Simulation summary

With SG4, we obtain for In2GeTe (I-42d) (+1.6% biaxial strain in the (001) plane) a volume of 32.5 A^3/atom.

With HISS, we obtain for SnCdPbS3 (P3m1, #156) a volume of 23.6 A^3/atom.

With MACE-MPA-0 (machine-learned potential), we obtain for CrV3 (Immm, #71) a volume of 12.8 A^3/atom.

Calculations on W3Rh (Pm-3n) with AM05 yield a volume of 15.0 A^3/atom.

Calculations on SnSi3 (Cm) (+1.5% biaxial strain in the (001) plane) with DFT-r2SCAN yield a volume of 23.9 A^3/atom.

Calculations on LiAuCa (Imm2, #44) (at 6 GPa) with DFT-PBEsol yield a volume of 19.1 A^3/atom.

With GAM, we obtain for IrTi (Cmmm, #65) (+1.5% biaxial strain in the (001) plane) a volume of 15.3 A^3/atom. As measured, unstrained IrTi (P4/mmm) has a volume of 14.74 Å³/atom (diffraction).

With BLYP, we obtain for Pd2B (Pnnm) a volume of 13.7 A^3/atom. As measured, Pd2B (Pnnm) has a volume of 12.47 Å³/atom (diffraction).

With DFT-r2SCAN, we obtain for V2TaC2 (R-3m, #166) a volume of 11.1 A^3/atom.

Calculations on Al2Ga2BAs5 (R3m, #160) with DFT-HSE06 yield a volume of 21.1 A^3/atom.

Calculations on CuNi4Sc (F-43m, #216) with HISS yield a volume of 12.2 A^3/atom.

Calculations on scheelite lutetium vanadate with r2SCAN+D3(BJ)-ATM yield a volume of 11.2 A^3/atom. Measurements on LuVO4 (I41/amd) find a volume of 12.80 Å³/atom (298 K, diffraction).

With PET-OMAD-S (machine-learned potential), we obtain for B2 ruthenium monoaluminide (-1.2% uniaxial strain along [001]) a volume of 13.1 A^3/atom. When unstrained RuAl (Pm-3m) is measured, the volume is 13.39 Å³/atom (diffraction).

With DFT-r2SCAN, we obtain for Sc2Ca2Si2O (I4/mmm, #139) a volume of 20.5 A^3/atom.

With DFT-HSE06, we obtain for δ-Al3Pd2 (at 3 GPa) a volume of 15.6 A^3/atom.

Calculations on ordered ZnS0.4Se0.6 (I-4m2, #119) with PET-OMat-S (machine-learned potential) yield a volume of 22.2 A^3/atom.